Calculated properties

formula	symmetry	case	method	volume per atom [A^3/atom]	expt.
tetragonal PbCdF<sub>4</sub>	P4/mmm	-1.5% uniaxial strain along [110]	GGA-PBE	16	-
monoclinic RuCo<sub>2</sub>NiSi<sub>8</sub>	C2/m	-1% biaxial strain in the (010) plane	GGA-PBE	13	-
IrSb3	Im-3	-	r²SCAN	25	volume 24.76 Å³/atom (diffraction)
rutile SnO2	P42/mnm	-1% biaxial strain in the (001) plane	PBE+D3(BJ)	12	unstrained SnO2 (P42/mnm): volume 11.97 Å³/atom (diffraction)
tetragonal Ga<sub>4</sub>PAs<sub>3</sub>	I-42m	-3% biaxial strain in the (001) plane	PET-OMat-S (machine-learned potential)	22	-
rhombohedral Bi	-	-	r²SCAN	37	volume 35.38 Å³/atom (diffraction)
monoclinic Y<sub>2</sub>GeSiO<sub>7</sub>	Cm	-1.5% biaxial strain in the (010) plane	MACE-MPA-0 (machine-learned potential)	14	-
CuPt-ordered InGaSb<sub>2</sub>	R3m	-	GGA-PBEsol	31	-
tetragonal SnMgS<sub>2</sub>	P4/mmm	-	rVV10	22	-
FeGeSi	Fmmm	-1.5% biaxial strain in the (001) plane	GGA-PBEsol	13	-
Ta4OsFe2Ir	R-3m	-1.2% uniaxial strain along [0001]	r²SCAN	15	-
tetragonal GaGeSbSe<sub>4</sub>	I-4m2	at 3 GPa	LDA	22	-
trigonal La<sub>2</sub>YTi<sub>3</sub>O<sub>9</sub>	P-3m1	-	MACE-MPA-0 (machine-learned potential)	12	-
monoclinic Cd<sub>3</sub>HgSTe<sub>3</sub>	Pm	-	r²SCAN	33	-
trigonal MgZn<sub>2</sub>Te<sub>3</sub>	P3m1	-	MACE-MPA-0 (machine-learned potential)	31	-
TiNbWC3	P3m1	-	GGA-PBEsol	10	-
trigonal W<sub>4</sub>SSe<sub>7</sub>	P3m1	-	PET-MAD-S 1.6+D3(BJ) (machine-learned potential)	20	-
cubic Au<sub>3</sub>Mg	Pm-3m	-	EAM (force field)	18	Au3Mg (Cmcm): volume 16.92 Å³/atom (diffraction)
trigonal InGa<sub>3</sub>Se<sub>2</sub>S<sub>2</sub>	P3m1	+2% biaxial strain in the (0001) plane	PBE+D3(BJ)	25	-
monoclinic Mn<sub>6</sub>PtNi<sub>5</sub>	P2/m	-1.2% biaxial strain in the (010) plane	PET-OMat-S (machine-learned potential)	13	-
cubic Rh	Fm-3m	-	GGA-PBEsol	14	volume 13.75 Å³/atom (diffraction)
monoclinic TiGe<sub>2</sub>O<sub>6</sub>	C2	-	GGA-PBEsol	15	-
orthorhombic InB<sub>2</sub>AlP<sub>4</sub>	Amm2	-	GGA-PBEsol	17	-
rhombohedral In<sub>4</sub>P<sub>2</sub>NSb	R3m	+0.5% biaxial strain in the (0001) plane	GGA-PBEsol	25	-
Sn2SSe3	P3m1	-	PBE+D3(BJ)	25	-
trigonal HfPtS<sub>2</sub>Se<sub>2</sub>	P3m1	-1% uniaxial strain along [1-100]	MACE-MPA-0+D3(BJ) (machine-learned potential)	21	-
rhombohedral KNO<sub>3</sub>	R3m	-	GGA-PBE	17	volume 15.92 Å³/atom (diffraction)
tetragonal HfTiO<sub>4</sub>	I-4m2	-1% biaxial strain in the (001) plane	GGA-PBEsol	12	-
PbZn3SeSTe2	Cm	-	LDA	26	-
cubic Ru	Im-3m	-	PET-OMat-S (machine-learned potential)	14	Ru (P63/mmc): volume 13.57 Å³/atom (diffraction)
Sr2NbAuO6	Fm-3m	-	MACE-MPA-0 (machine-learned potential)	14	-
trigonal In<sub>3</sub>GaTeSe<sub>3</sub>	P3m1	-3.6% uniaxial strain along [1-100]	PBE+D3(BJ)	29	-